1. trigonal Al2PAs (space group P3m1, no. 156), (11-20)-plane biaxial strain: +1.2%: PBE harmonic mean of the directional hole effective masses 0.311 m_0, strain energy 2.995 meV/atom, average in-plane stress (σxx + σyy)/2 (tensile > 0) 1.820 GPa
2. c-boron nitride, (111)-plane biaxial strain: -1%: GLLB-SC harmonic mean of the directional hole effective masses 0.555 m_0
3. rhombohedral AlBN2 (space group R3m, no. 160), (0001)-plane biaxial strain: +1.5%: PBEsol (remark: doubtful) harmonic mean of the directional hole effective masses 0.783 m_0
4. T2-MgAl2C2: PBEsol+D3(BJ) harmonic mean of the directional hole effective masses 0.600 m_0
5. tetragonal Cd2SSe (space group P-4m2, no. 115), +2% [001] uniaxial strain, lateral dimensions fixed: AM05 harmonic mean of the directional hole effective masses 0.198 m_0, strain energy 0.831 meV/atom, uniaxial stress (+ tensile, − compressive) 1.300 GPa
6. trigonal calcium cadmium phosphide (CaCd2P2) (space group P-3m1, no. 164), lattice fixed to that of CaZn2P2: LDA harmonic mean of the directional hole effective masses 0.197 m_0
7. Rb2SiF6 (space group Fm-3m): PBEsol (remark: doubtful) harmonic mean of the directional hole effective masses 8.374 m_0
8. rhombohedral NaNGeO (space group R3m, no. 160): PBEsol harmonic mean of the directional hole effective masses 1.312 m_0
9. rock-salt magnesium monosulfide: PBEsol harmonic mean of the directional hole effective masses 0.484 m_0
10. tetragonal CsKH2F4 (space group I422, no. 97): LDA harmonic mean of the directional hole effective masses 2.859 m_0
11. wurtzite aluminium nitride: WC harmonic mean of the directional hole effective masses 0.659 m_0
12. cubic cadmium(II) telluride: PBE harmonic mean of the directional hole effective masses 0.131 m_0; vs experiment: hole mass = 0.66 m_e (zincblende)
13. ZB indium monophosphide: PBEsol harmonic mean of the directional hole effective masses 0.111 m_0, VRH shear modulus G 32.27 GPa, polycrystalline Young's modulus (Hill) 83.42 GPa, single-crystal elastic constant C11 94.77 GPa, single-crystal elastic constant C12 53.09 GPa; vs experiment: hole mass = 0.64 m_e (weighted average), shear modulus = 34 GPa, Young's modulus = 93.8 GPa (zincblende, isotropic polycrystal average), C11 = 102.2 GPa (single crystal, 298 K), C12 = 57.6 GPa (single crystal, 298 K)
14. rock-salt barium monosulfide, (001)-plane biaxial strain: -0.5%: PBE+D3 harmonic mean of the directional hole effective masses 0.550 m_0, strain energy 0.580 meV/atom, average in-plane stress (σxx + σyy)/2 (tensile > 0) -0.582 GPa
15. tetragonal scandium indium nitride (ScInN2) (space group P4/nmm, no. 129): PBEsol harmonic mean of the directional hole effective masses 0.486 m_0, VRH shear modulus G 122.1 GPa, polycrystalline Young's modulus (Hill) 302.8 GPa, single-crystal elastic constant C11 373.7 GPa, single-crystal elastic constant C12 80.97 GPa
16. TiSi2C3 (space group P3m1): PBEsol harmonic mean of the directional hole effective masses 0.759 m_0, VRH shear modulus G 80.64 GPa, polycrystalline Young's modulus (Hill) 213.3 GPa, single-crystal elastic constant C11 389.6 GPa, single-crystal elastic constant C12 114.8 GPa
17. tetragonal K2HF (space group P4/mmm, no. 123): r2SCAN+rVV10 harmonic mean of the directional hole effective masses 1.241 m_0, ΔH_mix relative to KF (Fm-3m) and KH (Fm-3m) 9.863 meV/atom
18. tetragonal calcium molybdenum tungsten oxide (Ca2MoWO8) (space group I-4, no. 82): r2SCAN (remark: doubtful) harmonic mean of the directional hole effective masses 2.107 m_0
19. 2H-germanium carbide: WC harmonic mean of the directional hole effective masses 0.453 m_0
20. hexagonal potassium zinc phosphide (KZnP) (space group P-6m2, no. 187): WC harmonic mean of the directional hole effective masses 0.240 m_0
21. cooperite (platinous sulfide), -1.5% strain applied along the [001] axis: PBE (remark: doubtful) harmonic mean of the directional hole effective masses 0.439 m_0
22. rutile hafnium(IV) oxide (space group P4_2/mnm, no. 136): PBE harmonic mean of the directional hole effective masses 2.063 m_0
23. rock-salt strontium monosulfide, +1% [001] uniaxial strain, lateral dimensions fixed: PBE harmonic mean of the directional hole effective masses 0.524 m_0, strain energy 0.957 meV/atom, uniaxial stress (+ tensile, − compressive) 1.046 GPa
24. Mg3HgSe4 (space group P-43m): PBEsol harmonic mean of the directional hole effective masses 0.351 m_0, VRH shear modulus G 14.66 GPa, polycrystalline Young's modulus (Hill) 39.97 GPa, single-crystal elastic constant C11 59.49 GPa, single-crystal elastic constant C12 43.00 GPa
25. trigonal SrGaSiH (space group P3m1, no. 156): LAK harmonic mean of the directional hole effective masses 0.224 m_0
26. β-cristobalite SiO2 (space group I-42d): WC harmonic mean of the directional hole effective masses 3.159 m_0
27. cubic gallium monophosphide, (001)-plane biaxial strain: +1.6%, cell clamped out of plane: revTPSS harmonic mean of the directional hole effective masses 0.200 m_0, strain energy 5.506 meV/atom, average in-plane stress (σxx + σyy)/2 (tensile > 0) 2.820 GPa; vs experiment: unstrained GaP (sphalerite, F-43m): hole mass = 0.67 m_e
28. HfSiC2 (space group P3m1): PBEsol (remark: doubtful) harmonic mean of the directional hole effective masses 0.842 m_0
29. tetragonal Al3P2Sb (space group I-4m2, no. 119), (001)-plane biaxial strain: +1.6%: PBE+D3 harmonic mean of the directional hole effective masses 0.273 m_0, strain energy 3.949 meV/atom, average in-plane stress (σxx + σyy)/2 (tensile > 0) 1.669 GPa
30. trigonal indium aluminum phosphide (InAlP2) (space group P3m1, no. 156), (0001)-plane biaxial strain: +1.6%: PBE+SOC harmonic mean of the directional hole effective masses 0.339 m_0
31. monoclinic copper indium gallium oxide (Cu3InGa2O6) (space group C2/m, no. 12): LDA (remark: doubtful) harmonic mean of the directional hole effective masses 2.425 m_0
32. 2H-zinc monosulfide, (0001)-plane biaxial strain: +3%: GLLB-SC harmonic mean of the directional hole effective masses 0.432 m_0; vs experiment: unstrained ZnS (P63mc): hole mass = 1.4 m_e (along c, top)